{"compound": "BaAuIn3", "space_group": "I4mm", "method": "DFT-PBEsol", "K_0 [GPa]": 53}
{"compound": "LuSbO₄", "space_group": "Cmmm, No. 65", "method": "DFT (LDA)", "K_0 [GPa]": 192}
{"compound": "Pt₈NiAg", "space_group": "P2/m, No. 10", "method": "EAM (force field)", "K_0 [GPa]": 254}
{"compound": "Rb₂AcYTe₂S₂", "space_group": "P2/m, No. 10", "method": "PET-MAD-S 1.6 (machine-learned potential)", "K_0 [GPa]": 31}
{"compound": "Cd₂Zn₄TeSSe₄", "space_group": "P1, No. 1", "method": "Stillinger-Weber (force field)", "K_0 [GPa]": 66}
{"compound": "HfZr4", "space_group": "I4/m", "method": "PET-OMat-S (machine-learned potential)", "K_0 [GPa]": 85}
{"compound": "MgS (magnesium sulphide)", "space_group": "R3m, No. 160", "method": "DFT-r2SCAN", "K_0 [GPa]": 61, "lab value": "MgS (Fm-3m): bulk modulus 78.9 GPa (powder, high-pressure equation of state)"}
{"compound": "CaScPt₂Ga₂", "space_group": "P3̄m1, No. 164", "method": "DFT-PBEsol", "K_0 [GPa]": 85}
{"compound": "Hf3Te5Se", "space_group": "R3", "method": "r2SCAN+rVV10", "K_0 [GPa]": 28}
{"compound": "ordered K₀.₂₅Na₁.₇₅Se", "space_group": "P4̄3m, No. 215", "method": "DFT-PBEsol", "K_0 [GPa]": 24}
{"compound": "In5Al3P8", "space_group": "Cm", "method": "MACE-MPA-0 (machine-learned potential)", "K_0 [GPa]": 80}
{"compound": "Re₅Ga", "space_group": "Cmmm, No. 65", "method": "DFT-PBEsol", "K_0 [GPa]": 322}